Simulation summary

Q: What does MACE-MPA-0 (machine-learned potential) give for cubic Mn2Se4Zn (Fd-3m, no. 227) (+1.2% biaxial strain in the (001) plane)?
A: The mean atomic volume is 22.0 Å3/atom.

Task: estimate the DFT-PBEsol result for trigonal GaInNSb (P3m1, no. 156) (+1% biaxial strain in the (0001) plane).
Answer: mean atomic volume 21.7 Å3/atom

Task: estimate the DFT-PBE result for monoclinic Ga3InO6 (Cm, no. 8).
Answer: mean atomic volume 11.8 Å3/atom

Task: estimate the GFN1-xTB (tight binding) result for trigonal MoS2Se2Ti (P3m1, no. 156) (remark: doubtful: it relaxed to a cell whose proportions differ from the given one's by over 8%).
Answer: mean atomic volume 18.6 Å3/atom

Q: What does PBE+D3 give for α-LiFeO2-type lithium indium oxide (-2.4% biaxial strain in the (001) plane)?
A: The mean atomic volume is 11.2 Å3/atom.

When SiSe2 (Ibam) is measured, the volume is 28.25 Å³/atom (diffraction).
Q: What does DFT (LDA) give for SiSe2 (P63/mmc)?
A: The mean atomic volume is 19.3 Å3/atom.

Q: What does PET-OMat-S (machine-learned potential) give for tetragonal BaSrTi2O6 (BST50) (I4mm, no. 107)?
A: The mean atomic volume is 12.9 Å3/atom.

Task: estimate the PET-OMat-S (machine-learned potential) result for tetragonal GaHg2Ni3 (P4/mmm, no. 123) (+0.75% uniaxial strain along [110]).
Answer: mean atomic volume 14.6 Å3/atom

Q: What does DFT-PBE give for orthorhombic Br2CsIPb (Pmmm, no. 47)?
A: The mean atomic volume is 46.2 Å3/atom.

Experimentally, CsVMo2O8 (P-3m1) at ambient pressure has a volume of 18.45 Å³/atom (diffraction).
Task: estimate the PW91 result for CsVMo2O8 (P-3m1) (at 2 GPa).
Answer: mean atomic volume 18.1 Å3/atom

Q: What does DFT-PBEsol give for hexagonal C4Mo2TaW (P-6m2, no. 187)?
A: The mean atomic volume is 12.1 Å3/atom.

Q: What does DFT-PBEsol give for orthorhombic Hg3SeTe2 (Imm2, no. 44)?
A: The mean atomic volume is 32.7 Å3/atom.

Task: estimate the r2SCAN+rVV10 result for monoclinic Si5Sn (P2_1/m, no. 11) (-2% biaxial strain in the (001) plane).
Answer: mean atomic volume 21.5 Å3/atom

Q: What does DFT-PBEsol give for monoclinic HfNb2O8Zr (Pm, no. 6)?
A: The mean atomic volume is 10.9 Å3/atom.

Experimentally, AlF3 (R-3c) has a volume of 10.90 Å³/atom (diffraction).
Q: What does DFT-PBEsol give for rhombohedral aluminium fluoride?
A: The mean atomic volume is 11.2 Å3/atom.

Task: estimate the PET-OMat-S (machine-learned potential) result for Zr2Nb2CrC5 (R-3m).
Answer: mean atomic volume 11.5 Å3/atom